Calculated properties

DFT (PBEsol) predicts that cubic Cr<sub>3</sub>NPt [Pm-3m, No. 221] has a mean density of states in a window of roughly ±0.4 eV centred on E<sub>F</sub> of 1.246 states/eV per atom and a frequency of the highest optical mode at Γ in the computed cell of 682.2 cm-1.
DFT (r2SCAN) gives rhombohedral CGe<sub>9</sub> [R3m, No. 160] (uniaxially strained by +1.6% along [0001]) an average lateral strain of -0.248 %.
hybrid DFT (HSE06) gives Sr3PtO4 [I4/mmm] a V/N of 15.7 Å^3/atom.
DFT (r2SCAN) gives PbMgBiH [P4/nmm] (on the lattice of BaMgBiH) a lowest ω<sub>opt</sub>(Γ) (< 0 if imaginary) of -463.2 cm-1.
DFT (PBEsol) gives orthorhombic MoN<sub>6</sub>W<sub>2</sub> [C222, No. 21] (under 0.5 GPa pressure) a lowest ω<sub>opt</sub>(Γ) (< 0 if imaginary) of 31.07 cm-1.
hybrid DFT (HSE06) gives AgTaO3 [C2/m] a calculated electronic band gap of 3.27 eV.
DFT (PBEsol) gives tetragonal AlFe<sub>3</sub>Ga<sub>2</sub> [P4/mmm, No. 123] a second-order elastic constant C<sub>13</sub> of 158.9 GPa, a second-order elastic constant C<sub>33</sub> of 269.9 GPa, a second-order elastic constant C<sub>44</sub> of 143.9 GPa, a largest single-site spin moment (m<sub>max</sub>) of 0.906 Bohr magnetons, a Poisson's ratio ν<sub>H</sub> in the Hill approximation of 0.284 and a longitudinal wave speed c<sub>L</sub> in a polycrystal of 6.379 km/s.
DFT (r2SCAN) predicts that monoclinic As<sub>2</sub>Nb [C2/m, No. 12] (biaxially strained by +1.5% in the (001) plane, cell otherwise fixed) has a mean nearest-neighbour distance of 2.637 Å, a minimum first-shell coordination distance d<sub>min</sub> of As of 2.479 Å and a maximum distance from As to its first-shell neighbors of 3.111 Å.
hybrid DFT (HSE06) gives cubic GePtTe [P2<sub>1</sub>3, No. 198] a calculated electronic band gap of 0.51 eV.
rev-vdW-DF2 gives tetragonal Nb<sub>7</sub>W [I4/mmm, No. 139] a mean density of states in a window of roughly ±0.2 eV centred on E<sub>F</sub> of 1.263 states/eV per atom.
PET-MAD-S 1.6 (machine-learned potential) gives In3AlGa2Sb6 [P31m] a Voigt–Reuss–Hill shear modulus of 23.90 GPa, a VRH Young's modulus of 60.92 GPa, a frequency of the highest optical mode at Γ in the computed cell of 296.5 cm-1, a mixing energy relative to InGaSb<sub>2</sub> and InAlSb<sub>2</sub> in the P3m1 structure of 1.993 meV per atom, a Poisson's ratio ν<sub>H</sub> in the Hill approximation of 0.274 and a H<sub>V</sub> (empirical estimate) of 3.609 GPa.
GAM predicts that cubic AsB [F-43m, No. 216] has a V/N of 13.7 Å^3/atom. Measurements on it find a volume of 13.63 Å³/atom (diffraction).
DFT (r2SCAN) gives monoclinic AuCaGaIn [C2/m, No. 12] (remark: without LO-TO splitting) a highest-frequency Γ mode without LO–TO splitting of 201 cm-1.
PET-OMAD-S (machine-learned potential) predicts that orthorhombic ordered Al<sub>0.5</sub>In<sub>0.5</sub>N [Pmn2<sub>1</sub>, No. 31] has a K<sub>0</sub> of 160 GPa.
DFT (PBEsol) predicts that tetragonal BeS<sub>2</sub>Zn [P-4m2, No. 115] (uniaxially strained by -1.5% along [001]) has a calculated minimum vertical band gap of 3.010 eV.
MS-B86bl gives tetragonal Br<sub>2</sub>PSbSr<sub>4</sub> [I-4m2, No. 119] a V/N of 36.0 Å^3/atom.